| crystal | symmetry | system | functional | remark | result | experimental value |
|---|---|---|---|---|---|---|
| B<sub>3</sub>N<sub>2</sub>P | I-4m2, no. 119 | - | GFN1-xTB (tight binding) | - | atomic volume 8 Å3/atom | - |
| ScInAl2N4 | P2/m | - | DFT (LDA) | doubtful: it includes the strain energy of another functional's geometry | formation energy -1.5 eV atom⁻¹ | - |
| CrRh<sub>3</sub> | Pm-3m, no. 221 | - | WC | - | net magnetic moment μ 0.3 μB per atom | - |
| Cs3La3TeS5 | Cm | - | MACE-MPA-0 (machine-learned potential) | - | aggregate shear-wave velocity V<sub>S</sub> 1.682 km s⁻¹; Debye temperature derived from elastic moduli 171.1 K | - |
| V<sub>2</sub>MoAu | P4/mmm, no. 123 | - | hybrid DFT (HSE06) | - | bulk elastic modulus 215 GPa | - |
| TiTaIn<sub>2</sub> | P4/mmm, no. 123 | - | MACE-MPA-0 (machine-learned potential) | - | atomic volume 19 Å3/atom | - |
| ferroelectric LiNbO<sub>3</sub> | R3c, no. 161 | +1% (0001) biaxial strain | DFT (r2SCAN) | - | calculated energy band gap 4.0 eV | unstrained LiNbO3 (R3c): optical gap = 3.72 eV (single crystal, nominally pure, congruent composition (Li-deficient), optical transmission edge) |
| Sr<sub>2</sub>CaSbBr<sub>2</sub>Cl | P4/mmm, no. 123 | - | r²SCAN+D4 | - | harmonic mean of the directional hole effective masses 0.360 mₑ; ω<sub>max</sub>(Γ) of the simulation cell 196.8 cm-1 | - |
| SiO2 | P21/c | -2.4% biaxial strain in the (001) plane, other dimensions held | non-SCC DFTB (tight binding) | - | elastic strain energy 1.943 meV/atom; direction-averaged in-plane stress σ<sub>ip</sub> (positive for tension) -1.067 GPa | - |
| Ti3VC3N | R3m | - | hybrid DFT (HSE06) | - | calculated energy band gap 0.0 eV | - |
| BaCaAg4S4 | C2/m | - | optB88-vdW | - | atomic volume 23 Å3/atom | - |
| alpha-CuInSe<sub>2</sub> | - | uniaxial [110] strain of +1.6%, laterally clamped | r²SCAN0 | - | calculated E<sub>g</sub> (direct) 1.559 eV | unstrained CuInSe2 (chalcopyrite, I-42d): band gap = 1.01 eV (300 K) |
| TiRhAg2 | I4/mmm | at 4.5 GPa | hybrid DFT (HSE06) | without LO-TO splitting | top zone-centre optical mode 244 cm-1 | - |
| FeTaF6 | Fm-3m | +2% uniaxial strain along [001] | CHGNet 0.3.0 (machine-learned potential) | - | lowest zone-centre optic mode frequency (negative when imaginary) -83.98 cm-1 | - |
| B2 RuGa | Pm-3m | - | DFT (r2SCAN) | - | bulk elastic modulus 228 GPa | - |
| Ti<sub>2</sub>GaC | R3m, no. 160 | - | vdW-DF2 | - | DOS within ~0.2 eV of E<sub>F</sub> 0.376 states/eV per atom; average v<sub>F</sub> 3.954 10⁵ m/s | - |
| Ta<sub>4</sub>CO<sub>3</sub> | Pm-3m, no. 221 | - | TM | - | DOS within ~0.4 eV of E<sub>F</sub> 0.558 states/eV per atom | - |
| SnPbTe<sub>2</sub> | P4/mmm, no. 123 | - | r²SCAN+rVV10 | doubtful: so small a gap may close between the k-points | calculated energy band gap 0.1 eV | - |
| NiWO4 | P2/c | - | SevenNet-l3i5 (machine-learned potential) | not the ground state | lowest zone-centre optic mode frequency (negative when imaginary) 94.47 cm-1 | - |
| Ru<sub>2</sub>Pt | P-62m, no. 189 | - | DFT-PBEsol | doubtful | Drude ħω_p (ab-plane component) 5.480 eV | - |
| CGe<sub>12</sub>Si<sub>3</sub> | P3m1, no. 156 | - | DFT (r2SCAN) | - | formation energy 0.2 eV atom⁻¹ | - |
| ScIn5N6 | P3m1 | - | DFT (r2SCAN) | without LO-TO splitting | top zone-centre optical mode 639 cm-1 | - |
| MgPb<sub>2</sub>Se<sub>3</sub> | P-3m1, no. 164 | +2.4% (0001) biaxial strain | DFT (LDA) | - | atomic volume 25 Å3/atom | - |
| ZnSe | P3m1, no. 156 | +1% (0001) biaxial strain | DFT (r2SCAN) | - | lattice parameter a 4.043 angstrom; cell length c 26.07 angstrom; density 5.196 g/cc; nearest-neighbor distance averaged over all atoms 2.458 angstrom; distance from selenium to the closest atom in its first coordination shell 2.455 angstrom; largest Se–ligand distance in the first coordination shell 2.469 angstrom | unstrained ZnSe (cubic, F-43m): density = 5.26 g/cm³ |
| NaAu<sub>3</sub>TiTe<sub>4</sub> | P-43m, no. 215 | - | DFT (r2SCAN) | - | harmonic mean of the directional hole effective masses 0.309 mₑ | - |
| ordered Al<sub>2</sub>Te<sub>0.5</sub>S<sub>2.5</sub> | P1, no. 1 | - | r²SCAN+D3(BJ) | - | direction-averaged optical dielectric constant 5.069; mean long-wavelength refractive index 2.251 | - |
| In2GaAlAs3P | Cm | -1% biaxial strain in the (001) plane | hybrid DFT (HSE06) | - | atomic volume 25 Å3/atom | - |
| ZnCdSn<sub>2</sub>P<sub>3</sub>As | P1, no. 1 | -1% (001) biaxial strain | MACE-MPA-0 (machine-learned potential) | - | elastic strain energy 1.089 meV/atom; direction-averaged in-plane stress σ<sub>ip</sub> (positive for tension) -0.687 GPa | - |
| CaGe2O5 | P-1 | -2% biaxial strain in the (100) plane | DFT (r2SCAN) | - | atomic volume 11 Å3/atom | unstrained CaGe2O5 (P-1): volume = 11.35 Å³/atom (diffraction) |
| anti-B-sesquioxide-type Mg3N2 | C2/m | - | PET-MAD-S 1.6 (machine-learned potential) | without LO-TO splitting | top zone-centre optical mode 702 cm-1 | - |
| SrAcAlO<sub>4</sub> | I4mm, no. 107 | - | DFT-PBEsol | - | formation energy -3.2 eV atom⁻¹ | - |
| ZrVC | I-42d, no. 122 | - | optB88-vdW | doubtful: it includes the strain energy of another functional's geometry | formation energy -0.5 eV atom⁻¹ | - |